Computed values

AsBiMn2 (P-6m2) by PBEsol -> density 9.012 g cm⁻³, mean NN distance 2.581 Å, lattice parameter along the a axis 3.790 Å, c-axis length 5.834 Å, ⟨d⟩ from the Bi site to its 6 NNs 2.742 Å
GaN4ScY2 (P2/m) by PBEsol -> density 5.839 g cm⁻³, mean NN distance 2.248 Å, lattice parameter along the a axis 5.681 Å, lattice constant b 3.255 Å, c-axis length 5.767 Å, cell angle beta (conventional cell) 111.7 degrees
AsBInN (P3m1) by rev-vdW-DF2 -> density 5.517 g cm⁻³, mean NN distance 2.144 Å, lattice parameter along the a axis 2.718 Å, c-axis length 10.09 Å, ⟨d⟩ from the In site to its 9 NNs 2.916 Å
AlZn (Pm-3m) by PBEsol -> density 4.919 g cm⁻³, mean NN distance 2.726 Å, lattice parameter along the a axis 3.147 Å, ⟨d⟩ from the Al site to its 8 NNs 2.726 Å
B2 AgMg by PBE -> density 5.923 g cm⁻³, mean NN distance 2.887 Å, lattice parameter along the a axis 3.334 Å, ⟨d⟩ from the Ag site to its 8 NNs 2.887 Å; vs expt.: density = 6.07 g/cm³ (beta', single crystal, 200 K), a = 3.31 Å (CsCl type, 298 K)
cubic zirconium monoxide by PBEsol -> density 7.674 g cm⁻³, mean NN distance 2.264 Å, lattice parameter along the a axis 4.527 Å, ⟨d⟩ from the O site to its 6 NNs 2.264 Å; vs expt.: a = 4.62 Å (diffraction)
Se4VW (P-3m1) by PBE+D3(BJ) -> density 7.798 g cm⁻³, mean NN distance 2.507 Å, lattice parameter along the a axis 3.286 Å, c-axis length 25.09 Å, ⟨d⟩ from the V site to its 6 NNs 2.478 Å
F6NiW (R-3) by PBE (remark: doubtful) -> density 5.339 g cm⁻³, mean NN distance 1.961 Å, lattice parameter along the a axis 5.201 Å, c-axis length 14.20 Å, ⟨d⟩ from the Ni site to its 6 NNs 2.113 Å
fcc aluminum, +2% (001) biaxial strain by PBEsol -> density 2.695 g cm⁻³, mean NN distance 2.850 Å, d_min(Al–first shell) 2.850 Å, d_max from Al to its first coordination shell 2.896 Å, lattice strain Δd/d0 of the (001) planes -1.228 %; vs expt.: unstrained Al (fcc, Fm-3m): density = 2.7 g/cm³
WAl3 (I4/mmm) by PBEsol -> density 7.367 g cm⁻³, mean NN distance 2.696 Å, lattice parameter along the a axis 3.813 Å, c-axis length 8.209 Å, ⟨d⟩ from the W site to its 12 NNs 2.766 Å
S4SnZr (P-3m1) by PBE+D3(BJ) -> density 4.231 g cm⁻³, mean NN distance 2.569 Å, lattice parameter along the a axis 3.650 Å, c-axis length 11.50 Å, ⟨d⟩ from the Zr site to its 6 NNs 2.561 Å
MoTa (Cmmm) by r2SCAN -> density 13.73 g cm⁻³, mean NN distance 2.747 Å, lattice parameter along the a axis 3.224 Å, lattice constant b 4.670 Å, c-axis length 4.449 Å, ⟨d⟩ from the Ta site to its 14 NNs 2.978 Å
InKTe2 (I4/mcm) by r2SCAN -> density 4.819 g cm⁻³, mean NN distance 3.049 Å, lattice parameter along the a axis 8.735 Å, c-axis length 7.391 Å, ⟨d⟩ from the K site to its 10 NNs 3.714 Å; vs expt.: a = 8.52, c = 7.39 Å (diffraction)
AlGa3P5Tl (R3m) by r2SCAN -> density 4.578 g cm⁻³, mean NN distance 2.378 Å, lattice parameter along the a axis 3.931 Å, c-axis length 48.41 Å, ⟨d⟩ from the Tl site to its 4 NNs 2.530 Å
BiFe (Cmcm) by PBEsol (remark: not the ground state) -> density 11.39 g cm⁻³, mean NN distance 2.709 Å, lattice parameter along the a axis 3.846 Å, lattice constant b 7.428 Å, c-axis length 5.407 Å, ⟨d⟩ from the Bi site to its 6 NNs 2.715 Å
Al3Ir (P6_3/mmc) by PBE -> density 7.768 g cm⁻³, mean NN distance 2.677 Å, lattice parameter along the a axis 5.437 Å, c-axis length 4.562 Å, ⟨d⟩ from the Al site to its 12 NNs 2.747 Å; vs expt.: c = 7.756 Å (Na3As type)
tungsten diarsenide (I4/mmm) by PBE -> density 9.742 g cm⁻³, mean NN distance 2.680 Å, lattice parameter along the a axis 3.115 Å, c-axis length 11.72 Å, ⟨d⟩ from the As site to its 10 NNs 2.980 Å
manganese nickel nitride (Pm-3m) by PBEsol -> density 7.605 g cm⁻³, mean NN distance 2.019 Å, lattice parameter along the a axis 3.729 Å, ⟨d⟩ from the Mn site to its 2 NNs 1.865 Å; vs expt.: a = 3.886 Å (295 K)
BiO6Pb2Ta (P4/mmm) by PBEsol -> density 9.959 g cm⁻³, mean NN distance 2.223 Å, lattice parameter along the a axis 4.212 Å, c-axis length 8.464 Å, ⟨d⟩ from the Ta site to its 2 NNs 1.929 Å
ordered Ga0.8Al0.2P (I-4) by PBEsol -> density 3.792 g cm⁻³, mean NN distance 2.357 Å, lattice parameter along the a axis 8.609 Å, c-axis length 5.445 Å, ⟨d⟩ from the P site to its 4 NNs 2.358 Å
Hf3NbO8 (Pmm2) by PBEsol -> density 9.804 g cm⁻³, mean NN distance 2.048 Å, lattice parameter along the a axis 3.551 Å, lattice constant b 7.088 Å, c-axis length 5.089 Å, ⟨d⟩ from the Nb site to its 4 NNs 2.034 Å
tribarium tungstate (R-3) by r2SCAN -> density 6.207 g cm⁻³, mean NN distance 2.152 Å, lattice parameter along the a axis 10.32 Å, c-axis length 12.04 Å, ⟨d⟩ from the Ba site to its 6 NNs 2.668 Å
Gd2NClI2 (P-4m2) by PBEsol -> density 6.623 g cm⁻³, mean NN distance 2.859 Å, lattice parameter along the a axis 4.790 Å, c-axis length 6.752 Å, ⟨d⟩ from the Gd site to its 4 NNs 2.646 Å
AlHf2LiO6 (Pmm2) by r2SCAN -> density 6.461 g cm⁻³, mean NN distance 1.959 Å, lattice parameter along the a axis 3.417 Å, lattice constant b 9.183 Å, c-axis length 3.987 Å, ⟨d⟩ from the Hf site to its 4 NNs 2.009 Å